First-principles data

[DFT (r2SCAN)] Ga5TiO4 [P-3m1]: volume per atom = 13.4 Å³ per atom
[DFT (r2SCAN)] hexagonal Ba3N4Zn3 [P-62m]: volume per atom = 22.8 Å³ per atom
[r²SCAN+rVV10] monoclinic IrRuSe6Ta [C2/m]: volume per atom = 21.4 Å³ per atom
[DFT (r2SCAN)] triclinic NbO5Y2 [P-1]: volume per atom = 13.3 Å³ per atom
[r²SCAN+rVV10] triclinic BiO7RuTa [P1]: volume per atom = 12.7 Å³ per atom
[DFT (r2SCAN)] monoclinic Ir4Mg2RhY2Zn3 [Pm]: volume per atom = 16.8 Å³ per atom
[DFT (r2SCAN)] trigonal CGaTiV [P-3m1]: volume per atom = 12.7 Å³ per atom
[DFT (r2SCAN)] trigonal N5Ti4Y [P3]: volume per atom = 11.0 Å³ per atom
[DFT (r2SCAN)] orthorhombic AlCoMnNi [Pmmm]: volume per atom = 11.8 Å³ per atom
[r²SCAN+rVV10] orthorhombic RhSb2 [Pnnm]: volume per atom = 22.0 Å³ per atom; vs experiment: RhSb2 (P21/c): volume = 21.58 Å³/atom (diffraction)
[r²SCAN+rVV10] triclinic C3GaN5 [P1]: volume per atom = 13.7 Å³ per atom
[DFT (r2SCAN)] Ti6MnGe [P-4m2]: volume per atom = 16.1 Å³ per atom
[DFT (r2SCAN)] Mn2FePt [P4/mmm]: volume per atom = 13.6 Å³ per atom
[DFT (r2SCAN)] monoclinic InN6Ta3 [C2/m]: volume per atom = 13.4 Å³ per atom
[DFT (r2SCAN)] Co2Rh [Fd-3m]: volume per atom = 12.0 Å³ per atom
[r²SCAN+U] PbCu6O8 [Fm-3m]: volume per atom = 13.2 Å³ per atom
[DFT (r2SCAN)] rhombohedral Au2BaCu2Ni2Sn2Zn [R-3m]: volume per atom = 19.0 Å³ per atom
[r²SCAN+rVV10] ZnRh2SnO6 [Pca21]: volume per atom = 10.6 Å³ per atom
[HSE06+D3] HfSbSiSe6 [P-1]: volume per atom = 25.2 Å³ per atom
[r²SCAN+U] BaMgVF6 [P21]: volume per atom = 13.8 Å³ per atom
[r²SCAN+rVV10] Pt2In2Te5 [P63/mmc]: volume per atom = 26.3 Å³ per atom
[DFT (r2SCAN)] tetragonal O8SiZr3 [I-42m]: volume per atom = 10.7 Å³ per atom
[r²SCAN+rVV10] Mg2GaPN4 [Pc]: volume per atom = 10.9 Å³ per atom
[DFT (r2SCAN)] orthorhombic Co2FeGe [Cmcm]: volume per atom = 11.7 Å³ per atom